Simulation summary

Q: What does PBEsol give for a neutral S-on-Sb antisite (next to 2 S and 4 Te) in a sheet of Sb4S3Te3 (20-atom cell) (remark: doubtful)?
A: The work function is 5.96 eV.

Q: What does PBE give for MnZn (110) (space group Pm-3m, cubic) (4.2 Å thick film)?
A: The magnetic moment is 1.62 μB/atom.

Task: estimate the LDA result for Si_Al in Ti4InAlC2 (space group P-6m2, hexagonal) (1 out of 4).
Answer: lattice constant a 3.048 Å, lattice constant c 13.56 Å, mean distance from the doped site to its 12 nearest neighbours 2.913 Å and change in volume per atom -1.042 %

Q: What does optB86b-vdW give for the (001) surface of B20 CoGe (space group P213) (11.6 Å film)?
A: The work function is 4.70 eV.

Task: estimate the PBE result for hexagonal Mn3Ga (0001) (6.3 Å thick film) (remark: not the ground state; doubtful: the cells may be in different spin or electronic states, so their differences needn't come from the stated change).
Answer: magnetic moment 0.82 μB/atom

Q: What does PET-MAD-S 1.6 (machine-learned potential) give for PtCuAl3 (11-20) (space group P3m1, trigonal) (4.2 Å thick film)?
A: The surface energy is 1.44 J/m2.

Task: estimate the PBEsol result for a (10-10)-oriented film of nickel monoarsenide (NiAs) (roughly 9 Å in thickness, outermost As sites occupied by P).
Answer: density of states within about 0.2 eV of the Fermi level 0.694 states/eV per atom

Task: estimate the HSE06@PBE result for Sn_Se^0 (site 6 of 7) in SnGa4Se7 (space group Pc, monoclinic) (24-atom supercell).
Answer: calculated widest gap near the Fermi level 0.874 eV and calculated gap between filled and empty levels 0.874 eV
When undoped SnGa4Se7 (monoclinic, Pc) is measured, the band gap is 2.55 eV (single crystal).

Task: estimate the HSE06@PBE result for lutetium orthotantalate (LuTaO4) (space group Cmmm, orthorhombic).
Answer: calculated band gap 4.62 eV

Q: What does PBEsol give for elemental tin (Sn) (space group Ia-3, cubic)?
A: The volume is 31.4 Å³/atom.
Experimentally, Sn (I41/amd) has a volume of 27.06 Å³/atom (298 K, diffraction).

Q: What does RPBE give for TaMoIr2Si2 (space group Pmc21, orthorhombic)?
A: The magnetic moment is 0.07 μB/atom.

Task: estimate the PBE result for Al substituting for Si (site 5 of 5) in Ti4GeSi7 (space group C2) (7.14% Al).
Answer: lattice constant a 8.636 Å, lattice constant b 8.339 Å, lattice constant c 4.854 Å, mean distance from the doped site to its 14 nearest neighbours 2.861 Å and change in volume per atom 1.058 %

Task: estimate the LDA result for the (11-20) facet of caesium hexafluoroantimonate (CsSbF6) (space group R-3, rhombohedral) (7.6 Å thick film).
Answer: surface energy 0.15 J/m2

Task: estimate the PBEsol result for the (111) facet of cobalt metal (Co) (space group Fm-3m, cubic) (4.0 Å thick film).
Answer: work function 5.16 eV
In the lab, Co (fcc, Fm-3m) shows a work function of 5 eV.

Task: estimate the PBEsol result for CoPtGeSi (001) (space group P21, monoclinic) (11.0 Å thick film).
Answer: mean distance to the nearest neighbour 2.359 Å, distance between the film's outermost nuclei 9.063 Å and shortest distance between two atoms 2.304 Å

Task: estimate the r2SCAN+rVV10 result for LiMg2Ag (110) (space group Fm-3m, cubic) (4.7 Å thick film).
Answer: work function 3.64 eV